Calculations on smithsonite (zinc(II) carbonate) (R-3c, #167) with HSEsol, Reuss's bound, as under hydrostatic pressure yield a bulk modulus of 135 GPa. In the lab, ZnCO3 (R-3c) shows a bulk modulus of 124 GPa.

With revTPSS, we obtain for hexagonal vanadium diboride a bulk modulus of 302 GPa. In the lab, it shows a bulk modulus of 322 GPa.

With r2SCAN meta-GGA, we obtain for spinel-type potassium cadmium cyanide a bulk modulus of 17 GPa.

Calculations on cubic perovskite barium titanium oxide with DFT (PBEsol) yield a bulk modulus of 180 GPa. Measurements on it find a bulk modulus of 200 GPa (cubic perovskite).

Calculations on chalcopyrite zinc germanium diphosphide with PBE+D3 yield a bulk modulus of 82 GPa. When ZnGeP2 (I-42d) is measured, the bulk modulus is 79 GPa (energy-dispersive x-ray diffraction in a diamond anvil cell).

With optB88-vdW, Reuss's bound, as under hydrostatic pressure, we obtain for CoCO3 (R-3c) a bulk modulus of 122 GPa. Measurements on CoCO3 (R-3c) find a bulk modulus of 125 GPa.

With r2SCAN+rVV10, we obtain for alpha-scandium a bulk modulus of 58 GPa. Experiment gives it a bulk modulus of 56.6 GPa (hexagonal).

With revPBE, we obtain for YbP (ytterbium(III) phosphide) (Fm-3m, #225) a bulk modulus of 62 GPa. When it is measured, the bulk modulus is 104 GPa (295 K, synchrotron powder X-ray diffraction under pressure).

With DFT (PBE), we obtain for Al (aluminium) (Fm-3m, #225) a bulk modulus of 78 GPa. Experimentally, it has a bulk modulus of 70 GPa (approximate).

Calculations on Fe2P (P-62m) with MS2 yield a bulk modulus of 218 GPa. In the lab, it shows a bulk modulus of 165 GPa (powder).

With r2SCAN+D4, Reuss's bound, as under hydrostatic pressure, we obtain for alpha-beryllium dihydride a bulk modulus of 27 GPa.

With r2SCAN+D4, we obtain for normal spinel magnesium aluminium oxide a bulk modulus of 203 GPa. In the lab, it shows a bulk modulus of 192 GPa (spinel, single crystal, 300 K, high-pressure single-crystal X-ray diffraction).

Calculations on rutile-type zinc(II) fluoride with r2SCAN+rVV10 yield a bulk modulus of 120 GPa. In experiments on ZnF2 (P42/mnm), the bulk modulus is 110.54 GPa (rutile, 298 K, adiabatic, Hill average of single-crystal constants, ultrasonic pulse).

With r2SCANh, we obtain for rock-salt silver monobromide a bulk modulus of 44 GPa. In experiments on it, the bulk modulus is 40.6 GPa (rock salt, single crystal, from stiffness constants).

With r2SCAN+D3, we obtain for samarium monoaluminate perovskite a bulk modulus of 204 GPa. In experiments on it, the bulk modulus is 198 GPa (perovskite, isotropic aggregate).

With RPA, we obtain for rock-salt YS (Fm-3m) (on the r2SCAN structure) a bulk modulus of 109 GPa. When YS (Fm-3m) is measured, the bulk modulus is 96.9 GPa (single crystal, sound velocity at 30 MHz).

With vdW-DF-cx, we obtain for Zr2InC MAX phase a bulk modulus of 127 GPa. As measured, Zr2InC (P63/mmc) has a bulk modulus of 127 GPa (MAX phase).

With vdW-DF3-opt2, we obtain for EuB6 (europium hexaboride) (Pm-3m, #221) a bulk modulus of 159 GPa. Experimentally, it has a bulk modulus of 167 GPa (200 K, from elastic constants).

Calculations on cubic thallium manganese trichloride with AM05 yield a bulk modulus of 36 GPa.

Calculations on scheelite-type barium molybdate(VI) (I41/a, #88) with PET-MAD, Reuss's bound at 300 K, on a structure that the potential relaxed and DFT didn't yield a bulk modulus of 59 GPa. Experimentally, it has a bulk modulus of 56 GPa (scheelite, high-pressure synchrotron powder X-ray diffraction).

Calculations on zinc-blende ZnS (F-43m) with PBEsol, Reuss's bound at 300 K, on the crystal relaxed again in that yield a bulk modulus of 76 GPa. Experiment gives it a bulk modulus of 76.9 GPa (sphalerite).

With HSE06+D3, we obtain for α-NbO2 (I41/a) a bulk modulus of 257 GPa. As measured, it has a bulk modulus of 234.19 GPa (tetragonal, 296 K, isothermal, Hill average from single-crystal constants, ultrasonic pulse).

Calculations on hcp Cd (P63/mmc) with revPBE yield a bulk modulus of 34 GPa. In experiments on Cd (P63/mmc), the bulk modulus is 46.7 GPa (298 K, isothermal).

With vdW-DF2, we obtain for caesium silver bismuth chloride double perovskite a bulk modulus of 24 GPa.

With revPBE+D3, we obtain for spinel ZnGa2O4 (Fd-3m) a bulk modulus of 174 GPa. As measured, ZnGa2O4 (Fd-3m) has a bulk modulus of 233 GPa (spinel).

With PBE+D3, Reuss's bound, as under hydrostatic pressure, we obtain for 2H-stannic sulfide (P-3m1, #164) a bulk modulus of 26 GPa. Experiment gives it a bulk modulus of 29 GPa (berndtite, single crystal, isothermal, linear P-V fit to 5 GPa, static compression).

With r2SCANh, Reuss's bound, as under hydrostatic pressure, we obtain for monoclinic ZrO2 (P21/c) a bulk modulus of 180 GPa. Experimentally, ZrO2 (P21/c) has a bulk modulus of 210 GPa (ZrO2 type, 7-coordinated).

With r2SCAN, Reuss's bound, as under hydrostatic pressure, we obtain for 2H-molybdenum(IV) selenide a bulk modulus of 19 GPa. In experiments on it, the bulk modulus is 45.7 GPa (2H, high-pressure X-ray diffraction).

With vdW-DF-cx, we obtain for zinc aluminate spinel (Fd-3m, #227) a bulk modulus of 200 GPa. Experimentally, ZnAl2O4 (Fd-3m) has a bulk modulus of 201.7 GPa (normal spinel, high-pressure powder X-ray diffraction).

With PBEsol, Reuss's bound at 300 K, on the crystal relaxed again in that, we obtain for ureyite (NaCrSi2O6) a bulk modulus of 121 GPa. As measured, NaCrSi2O6 (C2/c) has a bulk modulus of 134 GPa (with a fitted pressure derivative of 2.0, by high-pressure x-ray diffraction, on a single crystal).

With RPBE, we obtain for UO2 (Fm-3m) a bulk modulus of 186 GPa. Experiment gives it a bulk modulus of 207 GPa (energy-dispersive high-pressure XRD).

With HSE06+D3, we obtain for wolframite indium orthotantalate (P2/c, #13) a bulk modulus of 199 GPa. In experiments on it, the bulk modulus is 179 GPa (wolframite).